According to PBE, BiSbN2Cl2 in Cmmm (remark: doubtful) has a density of states within about 0.2 eV of the Fermi level of 0.278 states/eV per atom. According to PBE, Mn₃RhN in Pm3̄m, #221 (+3.6% equibiaxial strain in (001)) (remark: doubtful) has a volume of 11.2 Å³ per atom. According to PET-OMAD-S (machine-learned potential), a sheet of InS (+4.5% uniaxial strain along a shortest lattice vector, other dimensions held) has a lowest optical phonon at the zone centre (negative if imaginary) of 29.59 cm⁻¹. According to HSE06@PBE, a 2D sheet of zinc chloride (-1% in-plane biaxial strain) has an electron affinity of 2.89 eV. In experiments on SrTiO3 (Pm-3m), the formation enthalpy is -1684 kJ/mol (cubic). At the SCAN level, cubic strontium titanate in Pm3̄m, #221 (remark: doubtful: it includes the strain energy of another functional's geometry) shows an energy of formation of -3.53 eV per atom. In the lab, unstrained MgTe (P63mc) shows a volume of 33.00 Å³/atom (diffraction). According to LDA, wurtzite MgTe in P63mc (+2.4% biaxial strain in the (11-20) plane) has a volume of 33.9 Å³ per atom. As measured, ZrSiO4 (I41/amd) has a band gap of 7.1 eV (estimate from synchrotron-excited luminescence spectra). According to LAK, zirconium silicate in F4̄3m, #216 has a calculated band gap of 4.93 eV. At the LDA level, GaGe2BiSe5 in P3m1 shows a density of states within about 0.2 eV of the Fermi level of 0.298 states/eV per atom. At the PBEsol level, ZrTiCo2Bi2 in P-4m2 shows an energy of formation of -0.42 eV per atom. According to vdW-DF-cx, a 2D sheet of ZrSeTe (+3% in-plane biaxial strain) has an energy relative to the unstrained cell of 17.03 meV/atom and a mean in-plane stress, positive in tension of 1.925 N/m. At the SevenNet-l3i5 (machine-learned potential) level, Ru₂Co in P6₃/mmc, #194 shows a volume of 13.1 Å³ per atom. At the PET-MAD-S 1.6 (machine-learned potential) level, HfTaSi2 in Pmmm shows a shear modulus (Hill average) of 53.73 GPa and a Young's modulus (Hill average) of 142.8 GPa. According to PBE, W₃CrN₄ in P3m1, #156 (at the lattice parameters of W₃MoN₄) has a mean distance to the nearest neighbour of 2.013 Å and a mean distance from the Cr site to its 4 nearest neighbours of 1.895 Å. According to PBEsol, ZrMnSn₂ in Pmm2, #25 (antiferromagnetic order between adjacent (001) planes) has a volume of 20.2 Å³ per atom. According to PBEsol, GeSi3O8 in P3 (-1.5% biaxial strain in the (0001) plane, other dimensions held) has a hole mass (harmonic mean over directions) of 1.785 m_e. Experimentally, SnMnO3 (R-3) at ambient pressure has a = 5.359, c = 14.505 Å (diffraction). At the PBEsol level, ilmenite-type SnMnO₃ (at 7.5 GPa) shows a lattice constant a of 5.307 Å, a lattice constant c of 14.03 Å, a density of 6.455 g/cm³, a mean distance to the nearest neighbour of 2.037 Å, a shortest distance from Mn to its first shell of neighbours of 2.056 Å and a longest distance from Mn to its first shell of neighbours of 2.259 Å.